Computed values

DFT (PBE) run on FePd (R-3m, no. 166) finished: net magnetic moment μ = 1.6 μB per atom; vs observed: Fe0.5Pd0.5 (alloy, Fm-3m): saturation moment per atom = 1.604 μB